Computed values

1. KMnSe$_{2}$ (No. 160): PBEsol (remark: not the ground state) cell volume per atom 23.4 Å³/atom
2. 2H-tungsten(IV) selenide: HSE06@PBE calculated VBM–CBM gap 1.26 eV [measured: band gap = 1.2 eV (2H)]
3. Sb4Se3Te3 (C2/m): MACE-MPA-0+D3(BJ) (machine-learned potential) cell volume per atom 29.3 Å³/atom
4. Pb2BiTaO6 (Amm2), -1% biaxial strain in the (001) plane: PBEsol distance from Ta to its farthest first-shell neighbor 1.906 angstrom, strain along the (001) plane normal 1.816 %
5. B-α caesium tin iodide, +2% strain along [001], no Poisson relaxation: PBEsol (remark: doubtful: the gap is so narrow that the bands may be crossed or inverted) calculated VBM–CBM gap 0.12 eV
6. SnSiGe$_{2}$ (No. 156), uniaxial strain ε = -3% along [11-20]: LDA average lateral strain 0.671 %
7. tetragonal perovskite strontium hafnium oxide, +2.25% strain along [100], no Poisson relaxation: PBE (remark: without LO-TO splitting) maximum zone-center phonon frequency (no LO-TO splitting) 787 cm⁻¹
8. CdBe3Te4 (P-43m): PBEsol formation energy per atom -0.30 eV atom⁻¹
9. SnGe$_{3}$Se$_{4}$ (No. 2): PBE CBM effective mass 0.20 m0
10. Pb4GeSeTe4 (R3m), +0.8% biaxial strain in the (0001) plane: PBEsol total energy per atom referenced to zero strain 0.748 meV atom⁻¹, mean biaxial stress (tension positive) 0.529 GPa
11. NiCu$_{2}$Al (No. 216), at 1.5 gigapascals: rVV10 cell volume per atom 12.1 Å³/atom
12. SnSi$_{5}$Ge$_{6}$ (No. 25), uniaxial strain ε = -1.5% along [010]: PBEsol (remark: doubtful: the gap is so narrow that the bands may be inverted) orientationally averaged effective hole mass (harmonic average) 0.208 m0
13. Mg$_{2}$SnBr$_{6}$, 2D slab: PBE EA 3.44 eV
14. LaAgZn (No. 187), uniaxial strain ε = +2% along [11-20]: revPBE+D3(BJ) cell volume per atom 22.3 Å³/atom
15. YInAlGaO$_{6}$ (No. 146), biaxially strained by +1% in the (0001) plane, cell otherwise fixed: r²SCAN+D3(BJ)-ATM orientationally averaged effective hole mass (harmonic average) 2.268 m0
16. NiAgPt$_{2}$ (No. 166): PBEsol (remark: doubtful) electronic density of states near the Fermi level (within about 0.2 eV) 1.152 states/eV per atom
17. cesium trichlorocobaltate(II) (No. 194): HSE03 max. atomic spin moment m$_{s}$ 2.665 μ_B [measured: ordered moment = 3.11 μB (single crystal, for Co, neutron diffraction)]
18. TiMoSe3Te, sheet, on the lattice of WMoSe3Te: optB88-vdW (remark: doubtful) workfunction 5.74 eV
19. LaLi (No. 221): PET-OMAD-S (machine-learned potential) cell volume per atom 27.9 Å³/atom
20. CaCd$_{4}$La (No. 216), lattice parameters set to BaCd$_{4}$La values: PBEsol average nearest-neighbor distance ⟨d$_{NN}$⟩ 3.215 angstrom, average of the 16 shortest interatomic distances from the Ca site 3.614 angstrom
21. alpha-anhydrous magnesium chloride: PBE+D3(BJ) crystal density 2.369 g/cm3, average nearest-neighbor distance ⟨d$_{NN}$⟩ 2.504 angstrom, unit-cell parameter a 3.624 angstrom, average of the 6 shortest interatomic distances from the Mg site 2.504 angstrom [measured: density = 2.325 g/cm³ (298 K), a = 3.632, c = 17.795 Å]
22. Ta$_{2}$MoIn (No. 225): PBEsol cell volume per atom 17.6 Å³/atom
23. GeSi2O6 (C222), +1% uniaxial strain along [001], other dimensions held: LDA calculated VBM–CBM gap 4.50 eV
24. TeSe (P3221), +0.8% biaxial strain in the (0001) plane: PBE+D3(BJ) cell volume per atom 28.2 Å³/atom
25. Li2ScVRh4 (R-3m): PBE crystal density 7.739 g/cm3, average nearest-neighbor distance ⟨d$_{NN}$⟩ 2.545 angstrom, unit-cell parameter a 4.290 angstrom, unit-cell parameter c 21.06 angstrom, average of the 8 shortest interatomic distances from the V site 2.575 angstrom
26. Cu3Sn (P63/mmc), +3% uniaxial strain along [1-100], other dimensions held: MACE-MPA-0 (machine-learned potential) (remark: without LO-TO splitting) maximum zone-center phonon frequency (no LO-TO splitting) 181 cm⁻¹
27. PrY (R-3m): PET-OMat-S (machine-learned potential) (remark: not the ground state; without LO-TO splitting) maximum zone-center phonon frequency (no LO-TO splitting) 103 cm⁻¹
28. 1T-PtSe2 (P-3m1): PBE+D3(BJ) cell volume per atom 19.8 Å³/atom [measured: volume = 20.18 Å³/atom (diffraction)]
29. cubic BaZrO3 (Pm-3m), +2% biaxial strain in the (110) plane: PBEsol crystal density 6.079 g/cm3, average nearest-neighbor distance ⟨d$_{NN}$⟩ 2.274 angstrom, shortest bond length from Zr to its first coordination sphere 2.103 angstrom, distance from Zr to its farthest first-shell neighbor 2.137 angstrom, strain along the (110) plane normal -1.337 % [measured: unstrained BaZrO3 (Pm-3m): density = 6.26 g/cm³ (pycnometry)]
30. Ti$_{2}$V$_{2}$CN (No. 119): PBE (remark: doubtful: it includes the strain energy of another functional's geometry) formation energy per atom -0.81 eV atom⁻¹
31. RbBe$_{3}$CoF$_{9}$ (No. 188): PBE+U formation energy per atom -3.27 eV atom⁻¹
32. SiGeO$_{4}$ (No. 109), uniaxial strain ε = +2% along [001]: PBEsol (remark: without LO-TO splitting) maximum zone-center phonon frequency (no LO-TO splitting) 873 cm⁻¹